DFT results

When orthorhombic CGe₅Si₂ (Pmm2) is calculated with PET-OMat-S (machine-learned potential), the formation energy is 0.25 eV atom⁻¹.
When rhombohedral Pb₂CdSnTe₄ (R3m) is calculated with r²SCAN, the length of lattice vector a is 4.518 angstrom, the c-axis lattice parameter is 44.05 angstrom, the density ρ is 7.395 g cm⁻³, the mean nearest-neighbour (NN) spacing is 3.163 angstrom, the shortest Pb nearest-neighbour distance is 3.231 angstrom and the distance from lead to the furthest atom in its first coordination sphere is 3.272 angstrom.
When omega-Nb (P6/mmm) is calculated with rMS-RPBEl, the average volume per atom is 18.2 A^3/atom. Experiment gives Nb (Im-3m) a volume of 17.98 Å³/atom (diffraction).
We ran HSE on tetragonal CaNi₂SiAs (I4mm) and found that its average volume per atom is 15.6 A^3/atom.
When orthorhombic Sc₂Ru₂Al (Immm) is calculated with PET-OMat-S (machine-learned potential) (remark: without LO-TO splitting), the highest-frequency Γ mode without LO–TO splitting is 373 cm^-1.
When LiCuSe (F-43m) is calculated with r²SCAN, the average volume per atom is 16.3 A^3/atom.
When monoclinic ZrNbSi₂O₇ (C2) is calculated with r²SCAN (remark: doubtful: a missing or small moment may come from starting with too little spin, or none), the formation energy is -2.86 eV atom⁻¹.
When tetragonal PtNiCoAl₃ (P4mm) is calculated with r²SCAN, the average volume per atom is 12.5 A^3/atom.
When orthorhombic Hf₂TiGeO₈ (C222) (at the lattice parameters of Hf₂SnGeO₈) is calculated with GGA-PBEsol (remark: without LO-TO splitting), the highest-frequency Γ mode without LO–TO splitting is 787 cm^-1.
When monoclinic PtCoCuAl₂ (Cm) is calculated with PET-OMat-S (machine-learned potential), the highest phonon frequency at q = 0 for the cell used in the calculation is 386.2 cm^-1.
We ran r²SCAN on hexagonal WFe₅ (P-62m) and found that its lowest optical phonon frequency at Γ (imaginary shown as negative) is 155.8 cm^-1.
When K2SrSiO4 (I-42m) is calculated with GGA-PBEsol, the effective mass of electrons is 0.46 m_e.
When Ta3NbPd8 (C2/m) is calculated with GGA-PBEsol, the bulk modulus B0 is 230 GPa.
When orthorhombic YGaAl₃N₅ (Imm2) is calculated with GGA-PBEsol, the lowest optical phonon frequency at Γ (imaginary shown as negative) is 87.42 cm^-1, the average electronic part of the relative permittivity is 5.697 and the n∞ (orientational average) is 2.387.
When In5P4Sb (I-4) is calculated with HSE, the effective mass of electrons is 0.07 m_e.
When tetragonal AgAu₅In₂ (I4/mmm) is calculated with GGA-PBEsol, the bulk modulus B0 is 134 GPa.
We ran r²SCAN on tetragonal Sc₃MnIn₂ (P4/mmm) (remark: doubtful) and found that its average volume per atom is 21.3 A^3/atom.
When Nb2Cu (Fmmm) is calculated with SevenNet-0 (machine-learned potential), the lowest optical phonon frequency at Γ (imaginary shown as negative) is 72.29 cm^-1.
We ran GW (G₀W₀@r2SCAN) on hexagonal In₂AlN₃ (P6₃mc) and found that its calculated Eg (direct) is 1.354 eV.
When tetragonal FeMn₃Al₄ (P4/mmm) is calculated with r2SCAN+SOC, the DOS within ~0.2 eV of EF is 0.614 states/eV per atom, the largest local magnetic moment (spin contribution) is 2.916 μ_B and the highest atom-resolved orbital moment mL in absolute value is 0.016 μ_B.
We ran PET-OMAD-S (machine-learned potential) on Sn4SiGe5 (R3m) (at 1 GPa) and found that its lowest optical phonon frequency at Γ (imaginary shown as negative) is 28.26 cm^-1.
We ran MACE-MPA-0 (machine-learned potential) on orthorhombic Rb₂SiP₂ (Ibam) and found that its average volume per atom is 29.4 A^3/atom.
When triclinic In₂SnTe₅ (P1) is calculated with B1WC, the calculated bandgap energy is 0.84 eV.
When Pb5SiC2 (R3m) is calculated with r2SCAN+rVV10, the formation energy is 0.91 eV atom⁻¹.